Computed values

Task: estimate the LDA result for sodium chromium disulfide (NaCrS2) (P-3m1).
Answer: E_form -1.1 eV per atom

Q: What does HSE06+D3(BJ) give for SnZrHf2S8 (P-1) (P-1 order)?
A: The theoretical band gap E_g is 1.4 eV.

Q: What does LDA give for copper(I) tetracyanoborate (CuBC4N4) (P-43m) (+2% biaxial strain in the (110) plane, other dimensions held)?
A: The theoretical band gap E_g is 3.2 eV.

Q: What does LDA give for Ti3Zr2Ge4 (P2_1/c) (at 8 GPa)?
A: The theoretical band gap E_g is 0.0 eV.

Q: What does LDA give for Cr2TiS6 (C2/m) (+1.5% uniaxial strain along [010])?
A: The magnetization M is 0.5 μB per atom.

Task: estimate the r²SCAN result for LiPt8 (I4/mmm).
Answer: volume 15 Å³/atom

Q: What does PBEsol+SOC give for Ag4AuEr (F-43m) (remark: not the ground state)?
A: The average DOS within approximately ±0.2 eV of the Fermi level is 1.597 states/eV per atom, the max. atomic spin moment m_s is 2.300 μ_B and the maximum on-site orbital magnetic moment (absolute value) is 3.411 μ_B.

Q: What does r²SCAN+D3(BJ) give for C8H9NSe (P-1) (at 1 GPa)?
A: The lowest optical phonon frequency at Γ (imaginary shown as negative) is 57.13 cm⁻¹.

Task: estimate the SCAN+rVV10 result for Ta2W4Mo (R-3m) (-1.2% uniaxial strain along [0001]).
Answer: average DOS within approximately ±0.2 eV of the Fermi level 0.390 states/eV per atom

Task: estimate the r²SCAN result for Ti7Cu4Co (Cmm2) (on the lattice of CoCu4Al7).
Answer: average nearest-neighbor distance 2.422 Å and Ti-site bond distance averaged over the first neighbor shell 2.698 Å

Task: estimate the r²SCAN result for IrZn2Ge (P63/mmc).
Answer: unit-cell edge length a 4.159 Å, c-axis lattice parameter 8.258 Å, D_calc 10.62 g/cm^3 and average nearest-neighbor distance 2.522 Å

Q: What does GGA-PBEsol give for cobalt mononitride (CoN) (Fm-3m)?
A: The volume is 8 Å³/atom.

Task: estimate the LDA result for Au2Pd2AgNi (P3m1) (remark: doubtful).
Answer: spin polarisation in the vicinity of the Fermi level -30.22 %

Task: estimate the PET-OMat-S (machine-learned potential) result for Ge3Sn2SeTe4 (Cm).
Answer: E_form -0.2 eV per atom

Q: What does rVV10 give for C18H4Cl4As4S4 (P-1) (+3% uniaxial strain along [001])?
A: The E_strain is 1.279 meV atom⁻¹ and the applied uniaxial stress (σ > 0 for tension) is 0.940 GPa.

Q: What does r²SCAN give for Ti4CuTe8 (F-43m)?
A: The Voigt-Reuss-Hill Poisson ratio ν_VRH is 0.306, the polycrystalline longitudinal sound velocity is 3.551 km s⁻¹, the polycrystalline transverse sound velocity is 1.877 km s⁻¹ and the Debye temperature Θ_D from the average sound velocity is 207.7 K.

Task: estimate the RPA@r²SCAN result for rocksalt lead(II) telluride (Fm-3m).
Answer: E_form -0.5 eV per atom
In experiments on PbTe (Fm-3m), the formation enthalpy is -70.6 kJ/mol (at 298 K).

Task: estimate the PET-OMAD-S+D3(BJ) (machine-learned potential) result for C14H12N2O4 (P-1) (at 1.5 GPa) (remark: without LO-TO splitting).
Answer: top zone-centre optical mode 3137 cm⁻¹

Task: estimate the TASK result for GaYO3 (P4mm).
Answer: effective mass of electrons 0.40 m_e

Task: estimate the HSE result for Ni2PtRh2Cu3 (Cm).
Answer: average DOS within approximately ±0.2 eV of the Fermi level 0.341 states/eV per atom, spin polarisation in the vicinity of the Fermi level -34.24 % and max. atomic spin moment m_s 1.222 μ_B

Task: estimate the r²SCAN result for Mg7Se5Te2 (R3m).
Answer: unit-cell edge length a 4.301 Å, c-axis lattice parameter 73.92 Å, D_calc 3.450 g/cm^3, average nearest-neighbor distance 2.598 Å, minimum first-shell coordination distance d_min of Mg 2.571 Å and longest Mg–neighbour distance in the first coordination sphere 2.789 Å

Task: estimate the r²SCAN result for Mn4YBaP4 (P4/mmm) (remark: doubtful).
Answer: volume 17 Å³/atom

Task: estimate the GGA-PBEsol result for hafnium germanate (HfGeO4) (Cm) (remark: doubtful: two programs disagree under PBEsol).
Answer: E_form -2.5 eV per atom

Q: What does r²SCAN+D3(BJ)-ATM give for C6H12Se2 (P-1)?
A: The effective mass of electrons is 2.64 m_e.